Computed values

r2SCAN gives VWN (Cm, #8) a volume of 11 Å³ per atom. PBEsol gives sodium monoxide (Na₂O) (Pn3̄m, #224) (at 2 GPa) a volume of 20 Å³ per atom. Measurements on Na2O (Fm-3m) at ambient pressure find a volume of 14.25 Å³/atom (diffraction).